Simulation summary

According to SG4, Li2SiSe3 (space group Imm2, orthorhombic) (on the lattice of Li2GeSe3) (remark: without LO-TO splitting) has a top optical phonon of 472 cm-1.

According to LDA, MgMo2Se4 (space group Fd-3m, cubic) (remark: not the ground state) has a density of states within about 0.4 eV of the Fermi level of 0.582 states/eV per atom, a spin polarisation near the Fermi level of 18.94 % and a largest spin moment on one atom of 2.300 μB.

According to PBEsol, InAl3N3As (space group Pm, monoclinic) has a mean distance from the As site to its 4 nearest neighbours of 2.371 Å.

As measured, V2CGe (MAX phase, P63/mmc) has a band gap of 0 eV (a metal, no gap). At the r²SCAN level, V2CGe (space group R3m, rhombohedral) shows a calculated band gap of 0.00 eV.

According to r²SCAN, Ca4Si2SeS7 (space group Pm) has a density of 2.653 g/cm³, a mean distance to the nearest neighbour of 2.333 Å, a lattice constant a of 6.060 Å, a lattice constant b of 9.437 Å, a lattice constant c of 6.063 Å and a β of the conventional cell of 110.2 °.

At the PBEsol level, MgTa2Sn (space group P4/mmm, tetragonal) (on the lattice of MgZr2Sn) shows a density of states within about 0.2 eV of the Fermi level of 0.504 states/eV per atom, a mean Fermi velocity of 4.218 10⁵ m/s, a Drude plasma energy (mean over directions) of 4.098 eV, a Drude plasma energy (in the basal plane) of 3.709 eV, a Drude plasma energy (along c) of 4.782 eV and a resistivity times mean free path, ρλ (mean over directions) of 17.47 10⁻¹⁶ Ω m².

At the HISS level, V5Pt (space group Cmmm) shows a volume of 13.1 Å³/atom.

According to PBEsol, 4H-SiC (-1.5% biaxial strain in the (11-20) plane, other dimensions held) has an energy relative to the unstrained cell of 9.549 meV/atom and a mean in-plane stress, positive in tension of -9.196 GPa.

According to rVV10, Ti2S3Te (space group P3m1) has a lowest optical phonon at the zone centre (negative if imaginary) of 30.52 cm⁻¹.

According to r²SCAN, RbMnSe2 (space group I-4m2) (remark: without LO-TO splitting) has a top optical phonon of 250 cm-1.

At the r²SCANh level, CsZnBiF6 (space group P312, trigonal) (-0.5% biaxial strain in the (10-10) plane) shows a calculated smallest direct gap of 6.030 eV.

According to MACE-MPA-0 (machine-learned potential), Mg3Pt2In (space group P4/mmm, tetragonal) has an elastic constant C44 of 29.76 GPa, a Poisson's ratio (Hill average) of 0.341, a longitudinal speed of sound in a polycrystal of 3.369 km/s, a transverse speed of sound in a polycrystal of 1.655 km/s and an elastic Debye temperature of 210.2 K.

In the lab, AgAl (R-3m) shows a volume of 17.18 Å³/atom (diffraction). At the PET-OMAD-S (machine-learned potential) level, AgAl (space group Pmma, orthorhombic) shows a volume of 16.1 Å³/atom.

At the HISS level, Hf8Rh2AgAu (space group I4/mmm) shows a density of states within about 0.4 eV of the Fermi level of 0.409 states/eV per atom.

According to LDA, Ag2GeTe2S (space group Cmc21, orthorhombic) (at 1 GPa) has a calculated band gap of 0.00 eV.

At the PBEsol level, TiIr2Cu (space group P4/mmm) (remark: without LO-TO splitting) shows a top optical phonon of 236 cm-1.

At the r²SCAN level, Pb5Si3 (space group Pm, monoclinic) shows a density of states within about 0.2 eV of the Fermi level of 0.172 states/eV per atom.

According to PBEsol, MoAgGa2 (space group P4/mmm, tetragonal) (remark: without LO-TO splitting) has a top optical phonon of 237 cm-1.

At the SCAN level, sinoite (Si2N2O) (+2.25% shear strain between [001] and [100]) shows a calculated smallest direct gap of 5.559 eV.

At the r²SCAN level, Mg2CdZn3S6 (space group P3m1, trigonal) shows a static permittivity of 7.9.

At the PBEsol level, Ag2CuSnS4 (space group Fmm2, orthorhombic) shows a transverse speed of sound in a polycrystal of 1.859 km/s and an elastic Debye temperature of 225.2 K.

At the CHGNet 0.3.0 (machine-learned potential) level, zinc-blende BP (space group F-43m) (+2% uniaxial strain along [110]) shows an energy relative to the unstrained cell of 1.448 meV/atom and a uniaxial stress, positive in tension of 1.926 GPa.

According to r²SCAN, Y2AlGaW2O12 (space group P-3, trigonal) has an energy of formation of -2.79 eV/atom.

According to PBEsol, RhPd2Sn (space group P4/mmm, tetragonal) has an elastic constant C13 of 158.9 GPa, an elastic constant C33 of 260.6 GPa, an elastic constant C44 of 80.86 GPa, a Poisson's ratio (Hill average) of 0.349, a longitudinal speed of sound in a polycrystal of 4.921 km/s and a transverse speed of sound in a polycrystal of 2.370 km/s.